crystal  symmetry  measured  functional  result
NiPd3Ge2  Ibam  -  r²SCAN  interband contribution to ε2 at 3 eV 14; interband contribution to ε2 at 5 eV 7.2
Ag1 La2 Ni4 P3  P-4m2  -  r²SCAN  electronic DOS at the Fermi energy 0.49 per eV per atom
Cr1 Na4 Sc3 Te8  R-3m  -  r2SCAN+rVV10  size of the spin moment per chromium atom with spin-orbit interaction included 3.24 Bohr magnetons
O2 Ti1  Pnma  O2 Ti1 (P42/mnm): volume = 10.41 Å³/atom (diffraction)  r²SCAN  cell volume per atom 10.8 A^3/atom
clinopyroxene LiCrGe2O6  P21/c  -  r2SCAN+U shifted to the HSE06 gap  direct absorption onset at α = 1 μm⁻¹ 4.81 eV; theoretical onset–gap separation (E_onset − E_gap) 0.20 eV; direct absorption onset at α = 10 μm⁻¹ 6.31 eV; α_dir(589 nm) 0.00 per μm; limiting efficiency of a 0.5-micrometre-thick solar cell based on the direct absorption spectrum 0.0 %
Er1 Fe2 Ge2  I4/mmm  -  r²SCAN  reflectance (λ = 450 nm) 41 %; reflectance (λ = 550 nm) 47 %; reflectance (λ = 633 nm) 52 %; reflectance (λ = 650 nm) 53 %
CaEu2V2O8  R-3m  -  r²SCAN  energy above hull (E_hull) 26 meV per atom; cohesive energy 6.05 eV per atom; density ρ 5.46 g/cm3
Bi1 Ga1  P4/nmm  -  r2SCAN+rVV10  interband contribution to ε2 at 0.5 eV 43; interband contribution to ε2 at 0.75 eV 24; interband contribution to ε2 at 1 eV 25; interband contribution to ε2 at 1.25 eV 25; interband contribution to ε2 at 1.5 eV 21; interband contribution to ε2 at 2 eV 24